First-principles data

We ran r2SCAN on triclinic Na$_{3}$CuAgTlAs$_{2}$ (P1) and found that its theoretical energy gap is 0.0 eV.
We ran HSE06 on triclinic lithium iridate (P$\bar{1}$) and found that its theoretical energy gap is 1.6 eV. Experimentally, Li2IrO3 (C2/m) has a band gap of 0.34 eV (optical conductivity onset).